DFT results

CrB-type CaSi (Cmcm, no. 63)
functional: DFT (PBEsol)
near-Fermi-level density of states (DOS, window half-width ≈ 0.2 eV): 0.464 states/eV per atom
melting temperature: 1504 K
measured: melting point = 1597 K (handbook value)

B31 NiSi
functional: DFT (PBE)
near-Fermi-level density of states (DOS, window half-width ≈ 0.2 eV): 0.289 states/eV per atom

Bi (P4/nmm)
functional: optB88-vdW
near-Fermi-level density of states (DOS, window half-width ≈ 0.2 eV): 0.602 states/eV per atom

LiC6 (P6/mmm), +3% biaxial strain in the (0001) plane, other dimensions held
functional: DFT (PBEsol)
near-Fermi-level density of states (DOS, window half-width ≈ 0.2 eV): 0.163 states/eV per atom
energy difference ΔE with respect to the unstrained lattice: 44.97 meV atom⁻¹
mean in-plane stress (negative in compression): 28.75 GPa